Computed values

Calculations on zinc-blende GaSb (space group F-43m) (+4.5% biaxial strain in the (001) plane, other dimensions held) with PW91 (remark: without LO-TO splitting) yield an ω_max(Γ) of 190 1/cm. Measurements on unstrained GaSb (zinc blende, F-43m) find a highest zone-centre phonon of 225.6 cm⁻¹ (Raman scattering).